L11 PdPt by OFR2 => computed bandgap energy 0.00 eV
montroydite (HgO), under +2.25% shear between [100] and [001] by HSE06+D3 (remark: doubtful: two programs disagree under rVV10) => computed bandgap energy 2.59 eV; vs experiment: unstrained HgO (Pnma): band gap = 2.2 eV (at an unstated temperature)
KGaSe2 (C2/c), +2.4% biaxial strain in the (001) plane by r2SCANh => computed bandgap energy 3.53 eV
ZrSi2O6 (Cm), on the lattice of ZrTi2O6 by r2SCANh => computed bandgap energy 4.54 eV
ordered SnSe$_{0.75}$Te$_{0.25}$ (Cmmm), in the Pb$_4$Se$_3$Te lattice by r2SCAN+SOC => computed bandgap energy 0.00 eV
RuPSe (P21/c), at 9 GPa by HSE06 => computed bandgap energy 0.97 eV
wolframite-type GaTaO$_4$ (P2/c), under biaxial strain of +2.4% in the (001) plane by evGW@r2SCAN => computed bandgap energy 5.94 eV; vs experiment: unstrained GaTaO4 (P2/c): band gap = 4.61 eV (powder, diffuse reflectance)
Na4BaSb2 (R-3m), on the lattice of Na4BaAs2 by GW (G0W0@PBEsol) => computed bandgap energy 1.68 eV
Cd$_2$HgSTe$_2$ (I$\bar{4}$m2) by LDA => computed bandgap energy 0.00 eV
NaSmO$_2$ (I4$_1$/amd) by HISS => computed bandgap energy 0.00 eV
L12 TiAl3 (Pm-3m) by HISS+SOC => computed bandgap energy 0.00 eV; vs experiment: TiAl3 (phase not stated): band gap = 0 eV (metallic, no gap)
MgCdZnSe$_3$ (P1) by TASK => computed bandgap energy 3.13 eV